DFT results

Ta-Nb-Fe compound Ta3Nb2Fe [Cmmm, no. 65], (010) facet, 13.5 Å thick film | HSE06 (remark: doubtful) | magnetic moment 0.30 Bohr magnetons per atom
Mn-Co-Ni compound Mn3Co5Ni2 [P4/mmm, no. 123], (110) facet, 6.9 Å thick film | BEEF-vdW (remark: not the ground state) | magnetic moment 2.04 Bohr magnetons per atom
Fe3Al2Ge (iron aluminum germanide) [P6_3/mmc, no. 194], (10-10) facet, 4.2 Å thick film | PBEsol | magnetic moment 1.14 Bohr magnetons per atom
UPS [P4/nmm, no. 129] | HSE06 | magnetic moment 0.71 Bohr magnetons per atom [measured: saturation moment per atom = 0.3467 μB (5 K, spontaneous moment from easy-axis magnetisation)]
orthorhombic CrGdO3 | HSE06 (remark: not the ground state) | magnetic moment 2.00 Bohr magnetons per atom
KMnCl3 (potassium manganese chloride) [P4/mbm, no. 127], (100) facet, 6.9 Å thick film | HSE03 (remark: not the ground state) | magnetic moment 1.00 Bohr magnetons per atom
MnNi4Ge (manganese nickel germanide), slab cut parallel to the (100) plane, thickness t ≈ 11 Å (ordered-cell indices), Fe substitution at the outermost Ni sites | r2SCAN | magnetic moment 1.38 Bohr magnetons per atom
TaCrB4 (tantalum chromium boride) [P6/mmm, no. 191] | r2SCAN | magnetic moment 0.38 Bohr magnetons per atom
Cr6N2AsP [I-42m, no. 121] | WC | magnetic moment 0.00 Bohr magnetons per atom
Co-Ni-Cu-Ru compound Co4Ni4Cu5Ru [Pm, no. 6] | PBEsol | magnetic moment 0.59 Bohr magnetons per atom
Fe-Ir-Ni compound FeIr2Ni8 [C2/m, no. 12] | r2SCAN | magnetic moment 0.92 Bohr magnetons per atom
SrMnGe (strontium manganese germanide) [P4/nmm, no. 129], (100) facet, 6.0 Å thick film | r2SCAN | magnetic moment 0.91 Bohr magnetons per atom